Simulation summary

Q: What does r2SCAN give for trigonal Ta8Au2C7 (P-3m1)?
A: The density is 15.17 g/cm³, the energy above competing phases is 18 meV/atom, the cohesive energy is 7.85 eV/atom and the states at Fermi level is 0.33 per eV per atom.

Task: estimate the r²SCAN+rVV10 result for orthorhombic zinc antimonite (Pnma).
Answer: calculated band gap 2.31 eV

Q: What does r2SCAN give for orthorhombic ScNb2Al3 (Cmmm)?
A: The net moment is 0.00 μB/atom.

Task: estimate the r2SCAN result for cubic LiTi3CN3 (Pm-3m).
Answer: energy of formation -1.38 eV/atom

Task: estimate the r2SCAN result for rhombohedral Th2Ta4Al7 (R-3m).
Answer: shear modulus 81 GPa and Young's modulus 197 GPa

Q: What does r²SCAN+rVV10 give for Hg5TeS4 (I-4)?
A: The energy of formation is -0.18 eV/atom.

Task: estimate the r2SCAN result for MoAlSi (P3212).
Answer: volume 14.2 Å³/atom

Task: estimate the r²SCAN+rVV10 result for CsLa3SnTe3 (Pm-3m).
Answer: energy of formation -1.41 eV/atom

Task: estimate the r²SCAN+rVV10 result for GeAs2Te5 (Pnma).
Answer: volume 37.2 Å³/atom

Task: estimate the r2SCAN result for monoclinic ThAl4C4 (P2/m).
Answer: net moment 0.00 μB/atom

Task: estimate the r2SCAN result for baddeleyite-type tantalum oxynitride.
Answer: energy of formation -2.18 eV/atom

Task: estimate the a Pourbaix diagram (r²SCAN, with tabulated energies of ions and oxides) result for monoclinic SrHf8C2N8 (P2/m) (pH: 7).
Answer: driving force to decompose in water at pH 7 and 0 V 1.78 eV per atom, share of its atoms other than O and H that dissolve or leave as gas at pH 7 and 0 V 58 % and volume of the solids with oxygen that it turns into at pH 7 and 0 V, over its own 1.1